Computed values

Al5Pt4Ir in P4/m, #83; HSE06 (remark: doubtful); near-Fermi-level density of states (DOS, window half-width ≈ 0.2 eV) 0.247 states/eV per atom
Ge8S3SeTe4 in R-3m, #166; PBEsol (remark: without LO-TO splitting); maximum zone-center phonon frequency (no LO-TO splitting) 184 cm⁻¹
BaSi in Imma, #74, lattice fixed to that of BaAl; SCAN; calculated band gap 0.00 eV
AlSb in F-43m, +2% uniaxial strain along [110], other dimensions held; HSE06; lowest optical-branch frequency at the BZ center (negative for an imaginary mode) 310.5 cm⁻¹
L12 PtMn3 in Pm-3m, #221, under uniaxial strain of +1.2% in the [110] direction; LDA; near-Fermi-level density of states (DOS, window half-width ≈ 0.2 eV) 1.785 states/eV per atom; mean magnitude of the group velocity on the Fermi surface 2.058 10⁵ m/s; spin polarization near the Fermi level -0.47 %; largest on-site spin moment 3.190 μ_B [measured: unstrained PtMn3 (Pm-3m): ordered moment = 3 μB (for Mn, 77 K, neutron powder diffraction)]
V3Ni2 in I4/mmm, +2% uniaxial strain along [001], other dimensions held; r²SCAN; average nearest-neighbor distance 2.501 Å; shortest bond length from Ni to its first coordination sphere 2.501 Å; longest Ni–X distance (X = first-shell neighbor) 2.611 Å
FePTe in P2_1/c, #14; MACE-MPA-0 (machine-learned potential) (remark: without LO-TO splitting); maximum zone-center phonon frequency (no LO-TO splitting) 312 cm⁻¹
ordered NbAs0.5P0.5 in Pmc2_1, #26; PET-OMAD-S (machine-learned potential); G_H 71.37 GPa; VRH-averaged elastic modulus E 183.7 GPa; Poisson's ratio (Voigt–Reuss–Hill average) 0.287; polycrystalline longitudinal sound velocity 5.739 km/s; aggregate shear-wave velocity V_S 3.137 km/s; θ_D from the mean sound velocity 407.5 K